formula & symmetry & case & method & remark & result & observed \\
\hline
monoclinic hafnium oxide & - & - & DFT-PBEsol & - & density 10.32 g/cc; mean nearest-neighbour distance 2.065 Å; a-axis lattice constant 5.078 Å; unit-cell edge length b 5.157 Å; lattice parameter c 5.246 Å; lattice parameter β (conventional cell) 99.65 ° & density = 10.108 g/cm³ (monoclinic, baddeleyite type, 298 K, X-ray density), a = 5.116, b = 5.172, c = 5.295 Å (on the paper's own axes) \\
MoSe3 & P21/m & - & rVV10 & - & density 4.973 g/cc; mean nearest-neighbour distance 2.361 Å; a-axis lattice constant 6.603 Å; unit-cell edge length b 4.666 Å; lattice parameter c 7.582 Å; lattice parameter β (conventional cell) 107.9 ° & - \\
calcium fluoride & Fm-3m & -1% equibiaxial strain in (001) & DFT-PBEsol & - & ε(0) 7.5 & unstrained CaF2 (fluorite, Fm-3m): static permittivity = 6.76 (at 1 MHz) \\
2H-gold & - & - & PET-MAD-S 1.6 (machine-learned potential) & - & min. optical phonon freq. at Γ (imag. as negative) 39.12 cm^-1 & - \\
antifluorite magnesium stannide & - & - & r2SCAN+D3(BJ) & - & heat of formation -0.27 eV atom⁻¹ & formation enthalpy = -80.5 kJ/mol (CaF2 type (C1), 298 K) \\
Sr2ZrCAs4 & C2/m & - & DFT-PBE & - & near-Fermi-level density of states (DOS, window half-width ≈ 0.2 eV) 0.509 states/eV per atom & - \\
K2HgAs & P63/mmc & +1% equibiaxial strain in (10-10) & DFT-PBE & - & calculated Eg 0.00 eV & - \\
tungsten triselenide & P-421m & - & PBE+D3(BJ) & - & atomic volume 33.5 Å³/atom & - \\
Mg2Cd3STe4 & Cm & - & DFT-PBE & - & heat of formation -0.67 eV atom⁻¹ & - \\
ordered Ge0.25Si0.75 & Cmcm & +3% strain applied along the [001] axis & MACE-MPA-0 (machine-learned potential) & - & atomic volume 21.4 Å³/atom & - \\
rutile manganese dioxide & - & +2.4% equibiaxial strain in (001) & PW91 & doubtful: it includes the strain energy of another functional's geometry & energy difference ΔE with respect to the unstrained lattice -3.286 meV/atom & - \\
Ga6N5P & Cm & - & MACE-MPA-0 (machine-learned potential) & - & bulk modulus B0 110 GPa & - \\